Compound	Symmetry	System	Functional	Remark	Computed minimum direct band gap [eV]	observed
kyawthuite (bismuth antimonate)	C2/c, No. 15	-	PBE+D3	-	2.74	-
zincblende cuprous chloride	-	r²SCAN-relaxed geometry	r2SCAN with spin-orbit coupling	-	0.90	band gap 3.4 eV (sphalerite, 4.2 K, direct)
NaBa2Cu3S5	C2/m	on the r2SCAN structure	DD-RSH-CAM with spin-orbit coupling	-	2.84	-
tetragonal strontium tungsten oxide	-	r²SCAN-relaxed geometry	G₀W₀@r2SCAN	-	7.16	-
orthorhombic palladium disulfide	-	r²SCAN-relaxed geometry	an optimally tuned hybrid with spin-orbit coupling	-	1.93	-
RbTi2(PO4)3	R-3c, No. 167	-	revPBE+D3	-	2.86	-
NaCl-type barium sulphide	-	-	r2SCAN	-	2.70	smallest direct gap 3.94 eV (NaCl structure, 2 K, at X)
ErAG garnet	-	-	vdW-DF-cx	4f levels left out	4.75	-
CsGdZnTe3	Cmcm	on the r2SCAN+rVV10 structure	r2SCANh	-	2.29	band gap 2.13 eV (single crystal, single-crystal optical absorption)
CsOH	Cmc21	-	HSE06+D3	-	5.62	-
half-Heusler lithium zinc nitride	-	r²SCAN-relaxed geometry	evGW0	-	2.13	band gap 1.98 eV (photoacoustic spectroscopy)
rocksalt lead(II) telluride	-	at the r2SCAN+rVV10 geometry	r2SCANh	-	1.38	smallest direct gap 0.32 eV (rocksalt, 300 K)
tetragonal CsAuCl3 perovskite	-	-	B3LYP	-	2.25	-
BaY2ZnO5	Pnma, No. 62	-	B3LYP	-	5.15	-
orthorhombic yttrium trifluoride	Pnma, No. 62	-	PBE0	-	10.88	-
RbSn2Br5	I4/mcm	on the r2SCAN+rVV10 structure	DD-r2SCANH with spin-orbit coupling	-	3.87	optical gap 3.2 eV (powder, optical spectroscopy)
cubic vacancy-ordered double perovskite rubidium hexaiodotellurate(IV)	-	-	PBE0	-	2.86	-
chalcopyrite ZGP	-	r²SCAN-relaxed geometry	LC-ωPBE	-	6.32	smallest direct gap 2.39 eV (300 K, reflectance spectra)
wurtzite gallium(III) nitride	-	-	r2SCANh	-	3.13	band gap 3.4 eV (hexagonal)
zinc dibromide (ZnBr2)	I4_1/acd, No. 142	-	r2SCAN-L	-	3.60	-
TlInP2Se6	P-1	on the r2SCAN+rVV10 structure	B3LYP	it relaxed far from the starting structure	2.68	-
szomolnokite (FeSO4·H2O)	-	-	r2SCAN+U	-	3.67	-
β-gallia	-	-	revPBE+D3	-	2.23	smallest direct gap 4.76 eV (β, monoclinic)
Ba5(BO3)3F	Pnma	on the r2SCAN structure	HSE06	-	5.68	optical gap 5.42 eV (orthorhombic, Sr5(BO3)3F type, single crystal, 80 K, optical absorption)